formula, space group, system, lab value, functional, remark, result
CaMg2Hf9N3, P-3m1, -, -, LAK, -, density of states within about 0.4 eV of the Fermi level 0.564 states/eV per atom
monoclinic Co2P2O7 (010), "P2_1/c, No. 14", 9.7 Å thick, -, HISS, not the ground state, magnetic moment 0.55 μB per atom
orthorhombic MoSSe, "Pnnm, No. 58", "Br dopant on a Se site, sublattice concentration 1/8", "MoSSe (Janus 1H monolayer, P3m1): optical gap 1.75 eV (monolayer, 77 K, photoluminescence)", r²SCAN+D3(BJ), "doubtful: the moment doesn't fit the electron count, so bands are partly filled on this k-mesh", calculated widest gap near the Fermi level 0.485 eV; calculated gap between filled and empty levels 0.000 eV
tetragonal Cu2InAlTe4, "I-42m, No. 121", -, -, DFT-r2SCAN, doubtful, electron effective mass 0.10 electron masses
monoclinic La3Au2As4, "C2/m, No. 12", -, -, MACE-MPA-0 (machine-learned potential), -, formation energy -1.04 eV per atom
orthorhombic Ca5NbN4F2, "Amm2, No. 38", "Sb dopant on a Nb site, sublattice concentration 1/4", -, DFT-HSE06, "doubtful: the cells may differ in a second way, such as a distortion that only some of them made, so their differences needn't come from the stated change", density of states within about 0.4 eV of the Fermi level 0.120 states/eV per atom
CdGeP2 chalcopyrite, -, "Sn dopant on a Ge site, sublattice concentration 1/8", "undoped CdGeP2 (chalcopyrite, I-42d): band gap 1.72 eV", DFT-PBEsol, -, calculated widest gap near the Fermi level 0.744 eV; calculated gap between filled and empty levels 0.744 eV
hexagonal Nb4NiInC2, "P-6m2, No. 187", "Fe dopant on a Ni site, sublattice concentration 1/4", -, DFT-PBEsol, -, density of states within about 0.4 eV of the Fermi level 0.519 states/eV per atom; spin polarisation near the Fermi level -1.48 %; largest spin moment on one atom 0.995 μB
Sr2ZnO2I2, -, "S substituting for O in a sheet, 1 in 8", -, DFT-PBEsol, -, ionization energy 5.03 eV
Ge2Si5C, Amm2, "neutral H interstitial, 32-atom cell, from the pure elements", -, MACE-MPA-0 (machine-learned potential), -, formation energy -0.43 eV
cubic Ti5Ni3, "Im-3m, No. 229", -, -, DFT-PBEsol, -, shear modulus (Hill average) 26.81 GPa; Young's modulus (Hill average) 76.01 GPa; elastic constant C11 201.4 GPa; elastic constant C12 129.7 GPa; elastic constant C44 22.04 GPa; Poisson's ratio (Hill average) 0.417
tetragonal FePtNi, "P4mm, No. 99", "neutral Pt on the Fe site (14-fold site), periodic cell with 24 atoms", -, DFT-r2SCAN, -, mean outward shift of the defect site's first shell of neighbours 0.041 Å; largest shift of a host atom 0.104 Å
orthorhombic In3Ga2As2Sb3, "Imm2, No. 44", "neutral Ga monovacancy (site 1 of 2), supercell size: 30 atoms, reference: pure elements", -, OFR2, doubtful: it includes the strain energy of another functional's geometry, formation energy 2.73 eV
Pd25Ge9, P-3, -, -, r²SCAN+SOC, -, formation energy -0.44 eV per atom
monoclinic NiBF5, "C2/c, No. 15", -, -, DFT-PBEsol, -, net spin moment of the cell 8 μB; largest spin moment on one atom 1.692 μB
cubic K2NaZnF6 (110), "Fm-3m, No. 225", 5.9 Å thick, -, DFT-PBEsol, -, work function 7.34 eV